DFT results

| Formula | Symmetry | Case | Functional | Remark | Result | expt. |
|---|---|---|---|---|---|---|
| B-type Sm$_2$O$_3$ | - | - | r2SCANh | - | average volume per atom 15 Å³ per atom | volume 14.97 Å³/atom (diffraction) |
| K$_2$CuVSe$_4$ | No. 70 | - | r2SCAN+rVV10 | - | crystallographic density D$_x$ 3.95 g/cm3; energy above the convex hull of competing phases -17 meV atom⁻¹; E$_{coh}$ per atom 3.76 eV per atom | - |
| Ca5Ag12CdTe12 | P-31m | - | HSEsol | - | computed fundamental gap including spin–orbit effects 0.70 eV; crystallographic density D$_x$ 6.60 g/cm3; energy above the convex hull of competing phases 17 meV atom⁻¹ | - |
| SrFe$_7$Sc$_{15}$InS$_{32}$ | No. 8 | - | r2SCAN meta-GGA | - | bulk elastic modulus 77 GPa | - |
| MgAl$_{10}$O$_{16}$ | No. 160 | - | r2SCAN meta-GGA | - | computed band gap E$_g$ 5.5 eV | - |
| CdBeSiTe4 | I-4 | (101) surface | r2SCAN+rVV10 | - | γ$_{surf}$ 0.4 J/m2 | - |
| Ta$_5$W$_{17}$GeAs | No. 107 | - | r2SCAN meta-GGA | - | area-weighted mean surface energy from the Wulff construction 0.80 J/m2; area fraction of the dominant facet family in the Wulff shape 82 %; particle flatness (Wulff model) 8.85; elongation of the equilibrium morphology 1; sphericity of the equilibrium crystal shape 0.47 | - |
| GaRh$_2$O$_6$ | No. 136 | (110)-oriented surface | r2SCAN meta-GGA | - | WF 6.8 eV | - |
| NaLiCa$_2$Mn$_2$V$_4$(PO$_4$)$_6$ | No. 1 | - | r2SCAN+U | - | computed band gap E$_g$ 2.3 eV | - |
| ScInSe$_2$ | No. 194 | - | r2SCAN+rVV10 | - | crystallographic density D$_x$ 5.30 g/cm3; E$_{coh}$ per atom 4.43 eV per atom | - |
| Mg$_3$B$_2$N$_4$ | No. 21 | (110)-oriented surface | r2SCAN meta-GGA | may be polar | γ$_{surf}$ 1.2 J/m2 | - |
| CaBiNiTaO6 | Pc | - | HSE06 hybrid DFT | - | net magnetic moment μ 0.0 μB/atom | - |
| Y$_2$Pd$_6$B | No. 166 | (10-11)-oriented surface, slab: large | the study of adsorption in BEEF-vdW (on RPBE's structures) | - | Bayesian error estimate σ for the adsorption energy of oxygen (BEEF-vdW) 0.21 eV | - |
| Ba$_{16}$TiOsW$_6$O$_{40}$ | No. 8 | (010)-oriented surface | r2SCAN meta-GGA | - | γ$_{surf}$ 1.1 J/m2 | - |
| CsY$_{30}$N$_{30}$ | No. 12 | - | r2SCAN+rVV10 | - | formation energy -1.9 eV per atom | - |
| Sc$_2$RuAl$_3$ | No. 194 | (20-21)-oriented surface | r2SCAN meta-GGA | - | γ$_{surf}$ 1.7 J/m2 | - |